Simulation summary

When WCo₈ (space group I4/mmm) is calculated with HSEsol, the net moment is 1.42 μB/atom.
When a (110)-oriented surface of half-Heusler ErAuSn (thickness t = 4.7 Å) is calculated with v2-sregTM, the net moment is 0.91 μB/atom.
When DyAgTe₂ (space group P-42₁m) is calculated with TASK, the net moment is 1.25 μB/atom.
We ran PBEsol on Cs₂IrCl₄Br₂ (space group I4/mmm) and found that its net moment is 0.11 μB/atom.
We ran r2SCAN on TmPtP (space group P-6m2) and found that its net moment is 0.54 μB/atom.
When a two-dimensional (2D) nanosheet of HgIrCl₆ (space group C2) (2 monolayers) is calculated with r2SCAN+D3(BJ), the net moment is 0.12 μB/atom.
We ran LDA on a (010) film of Mn5Fe (about 11 Å thick) (remark: doubtful) and found that its net moment is 0.33 μB/atom.
We ran MS0 on Cu₂MoCl₆ (space group R3) and found that its net moment is 0.22 μB/atom.
We ran rVV10 on MnCoTe₂ (space group P-4m2) (remark: doubtful) and found that its net moment is 0.55 μB/atom.
When a (110)-oriented surface of CoNiZnGe (space group F-43m) (thickness t = 4.0 Å) is calculated with PBEsol, the net moment is 0.00 μB/atom.
We ran PBEsol on the (110) surface of RuFeAl2 (space group Fm-3m) (8.3 Å film) and found that its net moment is 0.43 μB/atom.
We ran r2SCAN on a (101)-oriented surface of Fe₄CoGa (space group P4/mmm) (thickness t = 10.8 Å) and found that its net moment is 2.11 μB/atom.
When B1 FeO is calculated with r2SCAN, the net moment is 2.00 μB/atom.
We ran r2SCAN on a (100)-oriented surface of Ni₇Zn₃ (space group C2/m) (thickness t = 12.4 Å) and found that its net moment is 0.28 μB/atom.
When the (100) surface of BaMnN3 (space group Cmcm) (6.2 Å film) is calculated with HSE03 (remark: doubtful: the cells may differ in a second way, such as a distortion that only some of them made, so their differences needn't come from the stated change), the net moment is 0.27 μB/atom.
When CaCoPdGe₂ (space group I-4m2) is calculated with TASK, the net moment is 0.24 μB/atom.
We ran PBEsol on a (11-20)-oriented surface of Co₃Pd₃Ni (space group R3m) (thickness t = 3.9 Å) and found that its net moment is 1.08 μB/atom.
When MnCr₂O₈ (space group P-3) is calculated with HISS, the net moment is 0.27 μB/atom.
When a (010)-oriented surface of Fe₂P₂O₇ (space group C2/m) (thickness t = 12.0 Å) is calculated with optB88-vdW, the net moment is 0.73 μB/atom.
We ran PBEsol+SOC on bcc Fe (space group Im-3m) and found that its net moment is 2.09 μB/atom. Experiment gives it a saturation moment per atom of 2.2 μB (bcc).
When Hf₂Zr₂V₃Fe₃W₂ (space group R3m) is calculated with BEEF-vdW, the net moment is 0.31 μB/atom.
We ran HSE06 on a thin film exposing the (100) face of Ir₃Co (approximately 8 Å thick, with Ni on the outermost Co sites) and found that its net moment is 0.65 μB/atom.
We ran HSE12s on the (010) surface of Nb2Co3Cu (space group Ama2) (12.3 Å film) and found that its net moment is 1.11 μB/atom.
We ran PBEsol on a thin film exposing the (110) face of PdNi₄ (t_film ≈ 9 Å, surface ∥ parent {100}_cubic, outermost Pd → Au) and found that its net moment is 0.57 μB/atom.